Calculations on Ag$_{2}$HOCl [No. 99] with r²SCAN+D3(BJ) yield a volume of 14.8 Å³ per atom.
Calculations on Co$_{6}$AlP$_{4}$ [No. 187] with r²SCAN yield a volume of 11.0 Å³ per atom.
With SevenNet-l3i5 (machine-learned potential), we obtain for MnCo2Sn [Fm-3m] (+1.5% uniaxial strain along [110]) a volume of 13.5 Å³ per atom. As measured, unstrained MnCo2Sn (Fm-3m) has a volume of 13.57 Å³/atom (diffraction).
Calculations on anti-K2NiF4-type Bi$_{2}$Ca$_{4}$O with vdW-DF-cx yield a volume of 26.0 Å³ per atom.
Calculations on Rb2NaInI2Cl2 [P2/m] with HSE yield a volume of 39.7 Å³ per atom.
With rigid-ion Morse (force field), we obtain for B1 ZnO (under uniaxial strain of -0.5% in the [001] direction) a volume of 9.0 Å³ per atom. Measurements on unstrained ZnO (P63mc) find a volume of 11.90 Å³/atom (298 K, diffraction).
Calculations on ordered BaZn$_{1.5}$Cd$_{0.5}$O$_{3}$ [No. 5] with HSE yield a volume of 14.0 Å³ per atom.
Calculations on ordered Sn$_{0.1}$Si$_{0.3}$Ge$_{0.6}$ [No. 8] with SevenNet-0 (machine-learned potential) yield a volume of 23.5 Å³ per atom.
With r²SCAN, we obtain for ordered La$_{3}$Zn$_{2}$Al$_{0.5}$In$_{0.5}$ [No. 139] a volume of 27.4 Å³ per atom.
Calculations on AlAuNb [No. 187] with rev-vdW-DF2 yield a volume of 17.0 Å³ per atom.
Calculations on Ca$_{3}$SeSi$_{3}$ [No. 65] with r²SCAN yield a volume of 31.6 Å³ per atom.
Calculations on α-V$_{2}$Zn$_{3}$O$_{8}$ with MACE-MPA-0 (machine-learned potential) yield a volume of 11.8 Å³ per atom.
With r²SCAN+D4, we obtain for Zn$_{6}$S$_{5}$Te [No. 8] (under uniaxial strain of -1% in the [010] direction) a volume of 20.6 Å³ per atom.
Calculations on In$_{5}$AlAs$_{3}$Bi$_{3}$ [No. 156] (under uniaxial strain of -3% in the [11$\bar{2}$0] direction) with PET-OMat-S+D3(BJ) (machine-learned potential) yield a volume of 32.0 Å³ per atom.
With SCAN, we obtain for AlRbPH [No. 186] (+1.5% biaxial strain parallel to (0001)) a volume of 22.1 Å³ per atom.
Calculations on TaVTi4Ga2 [I4/mmm] with HSE (remark: doubtful) yield a volume of 16.2 Å³ per atom.
Calculations on InMg$_{7}$ [No. 225] with GGA-PBEsol yield a volume of 22.5 Å³ per atom.
Calculations on KSbO$_{2}$ [No. 15] with PET-OMAD-S (machine-learned potential) yield a volume of 18.5 Å³ per atom.
With PBE0, we obtain for VAgO$_{3}$ [No. 148] a volume of 12.1 Å³ per atom. Experiment gives VAgO3 (C2/c) a volume of 14.08 Å³/atom (diffraction).
With r²SCAN+rVV10, we obtain for SnMoSSe$_{3}$ [No. 156] a volume of 22.3 Å³ per atom.
Calculations on L12 Pt3Sn [Pm-3m] (+0.5% biaxial strain in the (111) plane) with rMS-RPBEl yield a volume of 16.1 Å³ per atom. In the lab, unstrained Pt3Sn (Pm-3m) shows a volume of 16.00 Å³/atom (diffraction).
Calculations on HfRhNiZn [I-4m2] with GGA-PBEsol yield a volume of 14.2 Å³ per atom.
Calculations on Ba2GaNbO6 [Fm-3m] (-1.5% biaxial strain in the (111) plane) with optB88-vdW yield a volume of 13.3 Å³ per atom.
Calculations on VS [Pnma] (+1% biaxial strain in the (001) plane) with CHGNet 0.3.0 (machine-learned potential) yield a volume of 13.6 Å³ per atom. Experimentally, unstrained VS (Pnma) has a volume of 14.11 Å³/atom (diffraction).